We ran optB88-vdW on SnHgNa2SSe3 (Cm) and found that its volume is 28.0 Å³ per atom.
We ran HSE06 on ordered In0.5Sc0.5N (P-3m1) (P-3m1 order with 25% unlike pairs) and found that its volume is 14.0 Å³ per atom.
We ran SevenNet-0 (machine-learned potential) on Hf3Rh2CoAl3 (P-62m) (remark: doubtful: it relaxed to a cell whose proportions differ from the given one's by over 8%) and found that its volume is 16.4 Å³ per atom.
When InPdZrMg (F-43m) is calculated with r2SCAN, the volume is 19.3 Å³ per atom.
When Na2ScSbSe4 (P2/m) is calculated with r2SCAN, the volume is 24.5 Å³ per atom.
We ran BEEF-vdW on BaLuP2O8 (P-3m1) (-2% biaxial strain in the (0001) plane) and found that its volume is 16.0 Å³ per atom.
We ran BEEF-vdW on UPTe (P4/nmm) (remark: doubtful) and found that its volume is 24.5 Å³ per atom. Experimentally, UPTe (I4/mmm) has a volume of 23.85 Å³/atom (diffraction).
We ran mBEEF on AlTi4GeC2 (P-6m2) and found that its volume is 13.4 Å³ per atom.
We ran r2SCAN on CdZnTiSe4 (I-4) and found that its volume is 26.8 Å³ per atom.
When Pt3S4 (C2/m) is calculated with vdW-DF-cx, the volume is 16.8 Å³ per atom.
We ran HSE06 on Pt7In (Fm-3m) and found that its volume is 15.6 Å³ per atom.
We ran r2SCAN-L on Cu3W (Fm-3m) and found that its volume is 12.8 Å³ per atom.
We ran PBEsol on ordered Hg0.2Zn0.8S (I-4) and found that its volume is 20.3 Å³ per atom.
When AlMo3 (Fm-3m) is calculated with EAM (force field), the volume is 16.3 Å³ per atom.
We ran PET-MAD-S 1.6 (machine-learned potential) on CuAu-type IrNb (-1.6% biaxial strain in the (100) plane) and found that its volume is 15.7 Å³ per atom. Experiment gives unstrained IrNb (P4/mmm) a volume of 15.68 Å³/atom (diffraction).
When MgCd2SnO4 (Imm2) (at 15 GPa) is calculated with PBEsol, the volume is 12.2 Å³ per atom.
When CSi5 (R32) (-0.5% biaxial strain in the (0001) plane) is calculated with N12, the volume is 15.2 Å³ per atom.
When Pt2CuNiRh (P3m1) (at 3 GPa) is calculated with PBEsol, the volume is 14.0 Å³ per atom.
When Pb5Mg3S8 (R3m) is calculated with PBEsol, the volume is 28.9 Å³ per atom.
When Ti2Nb3Se7Te3 (P3m1) is calculated with r2SCAN+rVV10, the volume is 23.7 Å³ per atom.
When Lu3Y5Sb8 (R-3m) is calculated with MACE-MPA-0 (machine-learned potential), the volume is 29.4 Å³ per atom.
We ran HSE06+D3(BJ) on C2CuN2Se2 (C2/m) and found that its volume is 17.6 Å³ per atom.
We ran r2SCANh on HfAg2SO6 (Fm-3m) (at 5 GPa) and found that its volume is 10.1 Å³ per atom.
When AlIn5P4As2 (P3m1) (+1% biaxial strain in the (11-20) plane) is calculated with HSE06, the volume is 26.0 Å³ per atom.
We ran r2SCAN on CeNiAl (P-62m) and found that its volume is 18.2 Å³ per atom.
We ran N12 on Co3GaAl2 (I4/mmm) (I4/mmm order with 56% unlike pairs) and found that its volume is 11.3 Å³ per atom.
When LaTeSe2O (P4/nmm) (+0.75% biaxial strain in the (001) plane) is calculated with PBEsol, the volume is 23.3 Å³ per atom.
When VZr2Hf3N6 (P3m1) is calculated with HISS, the volume is 11.2 Å³ per atom.
We ran LDA on Ag3Ti (I4/mmm) and found that its volume is 15.9 Å³ per atom.
We ran PBEsol on Ag2RaSiS4 (I222) and found that its volume is 23.1 Å³ per atom.
When AgCo7 (P-6m2) (+2.4% uniaxial strain along [11-20]) is calculated with PBEsol, the volume is 11.2 Å³ per atom.
We ran r2SCAN on Ir2Nb3 (P4/mmm) and found that its volume is 16.4 Å³ per atom.